Computed values

Within GGA-PBE, C11b tungsten disilicide is found to have a density of 9.713 g/cm³, a mean distance to the nearest neighbour of 2.612 Å, a lattice constant a of 3.230 Å, a lattice constant c of 7.868 Å and a mean distance from the W site to its 10 nearest neighbours of 2.629 Å. Experimentally, it has a density of 9.75 g/cm³ (MoSi2 type (C11b), X-ray density) and a = 3.211 Å (tetragonal).
Within MACE-MPA-0 (machine-learned potential), La2Ti2O5S (space group P4/mmm) is found to have a formation energy of -3.00 eV per atom.
gallium niobate (GaNbO4) (space group P-4m2) was studied in GGA-PBEsol, where its volume equals 10.1 Å³ per atom. Experiment gives GaNbO4 (C2) a volume of 12.59 Å³/atom (diffraction).
Within GGA-PBE, PbCdS2 (space group Pmn21) is found to have a formation energy of -0.53 eV per atom.
Within GGA-PBEsol, Ge2SnTiO6 (space group P4/mmm) is found to have an electron effective mass of 0.28 electron masses.
Within GGA-PBEsol, CsCNS (space group Pnma) is found to have a theoretical smallest direct gap of 4.199 eV.
H4CoO2Cl2 (space group Immm) was studied in AM05 (remark: doubtful: the cell's symmetry or starting geometry may have kept it from a lower structure), where its volume equals 12.6 Å³ per atom. Measurements on H4CoO2Cl2 (C2/m) find a volume of 12.02 Å³/atom (5 K, diffraction).
Within rigid-ion Morse (force field), ordered Zr0.5Ti0.5SiO4 (space group P321) (ordered, space group P321, 100% unlike pairs) is found to have a volume of 20.0 Å³ per atom.
Within rev-vdW-DF2, BiSbTe3 (space group P3m1) (+4.5% uniaxial deformation along [11-20]) is found to have an energy relative to the unstrained cell of 9.092 meV/atom and a uniaxial stress, positive in tension of 1.876 GPa.
Within GGA-PBEsol, VHfCN (space group P4/mmm) (remark: doubtful) is found to have a largest spin moment on one atom of 0.145 μB.
Within GGA-PBEsol, anti-Ruddlesden-Popper Ca4Sb2O (-2% isotropic strain within the (001) plane) is found to have a volume of 24.2 Å³ per atom. When unstrained Ca4Sb2O (I4/mmm) is measured, the volume is 25.53 Å³/atom (diffraction).
Within r²SCAN, Hf3Si3N8 (space group C2) is found to have an electron effective mass of 0.69 electron masses.
Within GGA-PBE, Ni4Zn (space group R-3m) (-0.8% uniaxial deformation along [0001]) is found to have a mean transverse strain of 0.216 %.
Within PW91, NaSr2TaS6 (space group Fm-3m) is found to have a density of states within about 0.2 eV of the Fermi level of 0.767 states/eV per atom.
spinel cadmium indate (-1% isotropic strain within the (110) plane) was studied in GGA-PBE, where its volume equals 14.3 Å³ per atom. Measurements on unstrained CdIn2O4 (Fd-3m) find a volume of 13.75 Å³/atom (diffraction).
ordered W0.75Mo0.25S0.5Se1.5 (space group Pm) (+4.5% uniaxial deformation along [010]) was studied in MACE-MPA-0+D3(BJ) (machine-learned potential), where its volume equals 20.6 Å³ per atom.
Within LDA, fluorite calcium fluoride (-1% isotropic strain within the (111) plane) is found to have a volume of 12.5 Å³ per atom. In the lab, unstrained CaF2 (Fm-3m) shows a volume of 13.59 Å³/atom (diffraction).
rhombohedral antimony (-2% isotropic strain within the (0001) plane) was studied in PBE+D3 (remark: doubtful), where its density of states within about 0.2 eV of the Fermi level equals 0.130 states/eV per atom.
Within GGA-PBE, BaFeSnTe4 (space group I-4) (remark: doubtful) is found to have a density of states within about 0.2 eV of the Fermi level of 0.189 states/eV per atom and a spin polarisation near the Fermi level of -81.11 %.
Within GGA-PBE, CdMnO2 (space group C2/m) is found to have a lattice constant a of 5.662 Å, a lattice constant b of 3.228 Å, a lattice constant c of 5.757 Å, a density of 6.702 g/cm³, a mean distance to the nearest neighbour of 2.243 Å and a β of the conventional cell of 110.2 °.
Within r2SCAN+rVV10, rhodium (Rh) is found to have a density of states within about 0.4 eV of the Fermi level of 1.387 states/eV per atom.
Within r²SCAN, yttrium tantalate (YTaO4) (space group P21) (+0.5% isotropic strain within the (010) plane) is found to have a theoretical smallest direct gap of 3.817 eV. When unstrained YTaO4 (C2/c) is measured, the optical gap is 5.0 eV (single crystal, absorption edge from Tauc plots of polarized transmittance).
GeTiO3 (space group P4mm) was studied in GGA-PBE, where its hole mass (harmonic mean over directions) equals 0.708 m_e.
Within AM05, ordered Zn0.75Cd0.25Te (space group P-43m) is found to have a volume of 29.7 Å³ per atom.